DFT results

According to optB88-vdW, intermetallic IrCu$_3$Al$_2$ (Cmmm, orthorhombic) has a mean atomic volume of 13 Å3/atom.

At the DD-r2SCANH level, alpha-PbO2-type GeO$_2$ (Pbcn, orthorhombic) (+1.8% shear, axes [001] and [010]) shows a calculated lowest direct bandgap of 5.268 eV. Measurements on unstrained GeO2 (rutile, P42/mnm) find a band gap of 4.68 eV.

According to DFT-HSE06, ordered Rb$_{0.5}$Na$_{0.5}$LiTe (P4mm, tetragonal) (remark: doubtful) has a directionally averaged hole effective mass (harmonic mean) of 0.747 m₀.

At the DFT-PBEsol level, intermetallic WTi$_5$ (C2/m, monoclinic) shows an elastic Debye temperature θ$_D$ of 339.4 K.

At the DFT-r2SCAN level, wurtzite CdS (P6$_3$mc, hexagonal) (under biaxial strain of +1.5% in the (11-20) plane) shows a strain energy per atom of 2.564 meV/atom and an average in-plane stress (tensile positive) of 1.224 GPa.

According to DFT-r2SCAN, AlAsO4 (Fd-3m) has a mean atomic volume of 10 Å3/atom. In experiments on AlAsO4 (P3121), the volume is 13.68 Å³/atom (diffraction).

At the DFT-r2SCAN level, intermetallic CaAu$_4$ZnIn (I-4m2, tetragonal) shows a ΔE$_f$ of -0.5 eV per atom.

According to DFT-PBEsol, F3 Li2 Rb1 (I4/mmm, tetragonal) has a bulk modulus B of 50 GPa.

According to LAK, Y4CSeS2 (P2/m) has a near-Fermi-level density of states (DOS, window half-width ≈ 0.2 eV) of 0.273 states/eV per atom.

According to HLE17, MgInAlSe2S2 (C2) has a directionally averaged hole effective mass (harmonic mean) of 1.544 m₀.

According to optB88-vdW, intermetallic LaPt$_4$Zn (F-43m, cubic) has a mean atomic volume of 19 Å3/atom.

At the HSE06+D3 level, IBrCl$_2$ (P-1, triclinic) (at 8 GPa) shows a d$_{max}$ from Br to its first coordination shell of 2.442 Å and a relative volume variation of -31.75 %.